ordered Sn0.25Ge0.75Se (#12) / PBEsol / atomic volume: 22.6 Å3/atom
In2Ga2SeTe3 (Fmm2), at 1.5 GPa / LDA / atomic volume: 26.1 Å3/atom
Cd3ZnSe4 (P3m1), -1.5% biaxial strain in the (0001) plane / PBEsol / atomic volume: 26.3 Å3/atom
Pb2NbSnO6 (#123) / MACE-MPA-0 (machine-learned potential) / atomic volume: 14.0 Å3/atom
bcc As / r2SCAN+D3(BJ) / atomic volume: 18.3 Å3/atom; vs measured: As (R-3m): volume = 21.30 Å³/atom (4 K, diffraction)
Nb2CN (#12) / PET-MAD-S 1.6 (machine-learned potential) / atomic volume: 11.2 Å3/atom
ordered Na0.5Li0.5S (#194), +1.5% (0001) biaxial strain / LDA / atomic volume: 18.5 Å3/atom
LiAsCr4O8 (#119), +0.5% (001) biaxial strain / PET-OMat-S (machine-learned potential) / atomic volume: 11.3 Å3/atom
rutile MoO2 (#136), at 5 GPa, starting from the rutile structure / PET-OMat-S (machine-learned potential) / atomic volume: 11.7 Å3/atom; vs measured: MoO2 (P42/mnm) at ambient pressure: volume = 11.02 Å³/atom (diffraction)
Al2GeSiO7 (#8) / SevenNet-0+D3(BJ) (machine-learned potential) / atomic volume: 10.6 Å3/atom
TlAlSiO4 (#173) / PBE / atomic volume: 15.6 Å3/atom; vs measured: TlAlSiO4 (P21/c): volume = 15.04 Å³/atom (diffraction)
HfC (P63/mmc) / rev-vdW-DF2 / atomic volume: 13.0 Å3/atom